First-principles data

DFT-r2SCAN run on NbRh7 (Fm-3m), (311) surface finished: surface formation energy = 2.7 J m-2
DFT-r2SCAN run on Ag8Zn2Ga (C2/m) finished: ρ_calc = 9.70 g/cm^3, formation energy ΔEcp relative to the most competing phases = 22 meV/atom, cohesive energy of the solid = 2.62 eV per atom, density of states at the Fermi energy = 0.26 per eV per atom
an index that was given by hand run on HgIn4Te3 (P2/c), gap: HSE06, wavelength: 365, period: 100, width: 30, height: 150 (remark: with an index that was given by hand) finished: 365 nm extinction ratio as a wire-grid polarizer = 29.0 dB, pass-axis transmittance of the wire grid at 365 nm = 67 %, Re(ñ) of the film at 365 nm = 2.27, k_film(365 nm) = 2.86
DFT-r2SCAN run on BaCrF7 (P2_1/c) finished: E_f = -3.1 eV per atom
DFT-HSE06 run on Hf2(CN2)N2 (P-3m1) finished: theoretical E_gap = 3.6 eV
DFT-r2SCAN run on Sr2Cu3Ga5 (Ibam) finished: width of the spectral range with hyperbolic behavior = 0.00 eV, CIELAB chroma = 12, CIE 1976 lightness (L*) = 86, color coordinate a* = -4, b* value = 12, lowest of the three principal plasma energies = 4.29 eV
r2SCAN+U run on CuV6O15 (P1) finished: cell volume per atom = 12 Å³/atom
DFT-PBEsol run on Li2Sr2Ge3 (Cmcm) finished: net magnetic moment μ = 0.0 μB/atom
r2SCAN+rVV10 run on Tl2O3 (Ia-3) finished: ρ_calc = 10.29 g/cm^3, formation energy ΔEcp relative to the most competing phases = -237 meV/atom, cohesive energy of the solid = 3.49 eV per atom; vs experiment: density = 9.65 g/cm³ (288 to 298 K, brown form), cohesive energy = 3.12 eV per atom (heats of formation)
r2SCAN+U run on Dy2MnPtO6 (P21/c) (remark: 4f moments left out) finished: net magnetic moment μ = 0.0 μB/atom
r2SCAN, at 300 K with vibrations run on α-Pt2Si finished: equilibrium volume at 300 K (r2SCAN + phonons) = 15.58 Å³/atom; vs experiment: volume = 15.49 Å³/atom (diffraction)
r2SCANh run on YMoF6 (R-3) finished: theoretical E_gap = 4.2 eV
DFT-r2SCAN run on ScCuSi(100) (Pnma) finished: surface formation energy = 1.8 J m-2
r2SCAN, from the Fermi surface run on Ag3Al (R3) finished: ⟨ħω_p⟩ = 3.53 eV
DFT-HSE06 run on Hg3MoO6 (P-1) finished: theoretical direct gap Eg^dir = 2.80 eV
DFT-r2SCAN run on Sc5SbSe5 (Cm) finished: net magnetic moment μ = 0.0 μB/atom
the Boltzmann equation for a metal (r2SCAN, scaled by Ziman's formula, with PBEsol's spin-orbit correction) run on Rh4Sn3As (R3), spin-orbit: if heavy finished: phonon contribution to the resistivity at 77 K from Ziman's formula with the r2SCAN functional and any spin-orbit coupling (SOC) correction = 13.90 uOhm cm
r2SCAN+rVV10 run on MgBeSe2 (I-42d) finished: cell volume per atom = 21 Å³/atom
r2SCAN+rVV10 run on Bi4O4Se3 (Cm) finished: modulus of rigidity (G) = 24 GPa, Young's modulus = 66 GPa
DFT-HSE06 run on AlSiCN (Pmn2_1) finished: theoretical E_gap = 4.0 eV
r2SCAN+DMFT at 600 K with no U on the anions and a fixed double counting run on Mn3AsH (P4/mmm) finished: T_vis of a 10 nm metal film from DMFT = 24 %, energy gap of the paramagnetic phase in the DMFT optical-response calculation = 0.0 eV, DMFT optical spectral weight below 0.5 eV relative to band theory = 40 %, α(5000 nm) from DMFT = 20.8 per μm, DMFT reflectance at 5000 nm = 79 %, α_sol (flat surface, DMFT) = 42.1 %
DFT-r2SCAN run on Nb5Ge(131) (Cmmm) finished: surface formation energy = 2.1 J m-2
r2SCAN+rVV10 run on S (Pnnm), (101) surface finished: IP = 6.2 eV
DFT-PBEsol run on Sr2La2O5 (Cmcm) finished: ρ_calc = 5.76 g/cm^3, formation energy ΔEcp relative to the most competing phases = 57 meV/atom
r2SCAN+rVV10 run on In3AlP4 (I-42m) finished: modulus of rigidity (G) = 38 GPa, Young's modulus = 97 GPa
DFT-r2SCAN run on Zn2Sn2AsP3 (C2), (101) surface finished: surface formation energy = 0.8 J m-2
derived from AMSET without the carriers' screening of phonons (r2SCAN's bands fitted to HSE06's, with spin-orbit coupling), and from the phonons' Boltzmann equation (r2SCAN+rVV10) run on BaBi2O4 (C2/m) finished: peak p-type ZT at 600 K with the lattice thermal conductivity scaled from 300 K = 0.14
DFT-r2SCAN run on TiAsTe (Immm) finished: width of the spectral range with hyperbolic behavior = 0.00 eV, CIELAB chroma = 4, CIE 1976 lightness (L*) = 75.5, color coordinate a* = 2, b* value = -3, lowest of the three principal plasma energies = 1.18 eV
DFT-r2SCAN run on Fe3C (P6_322) finished: ρ_calc = 7.33 g/cm^3, formation energy ΔEcp relative to the most competing phases = 149 meV/atom, cohesive energy of the solid = 5.25 eV per atom, density of states at the Fermi energy = 0.57 per eV per atom; vs experiment: Fe3C (Pnma): density = 7694 kg/m³ (298 K)
r2SCAN+rVV10 run on stannite Ag2CdGeSe4 (I-42m) finished: ρ_calc = 5.71 g/cm^3, formation energy ΔEcp relative to the most competing phases = 20 meV/atom, cohesive energy of the solid = 3.14 eV per atom
DFT-r2SCAN run on Ti3Mo3B4(111) (Amm2) finished: surface formation energy = 3.4 J m-2
DFT-r2SCAN run on Ga2SiS (I-42d) finished: net magnetic moment μ = 0.0 μB/atom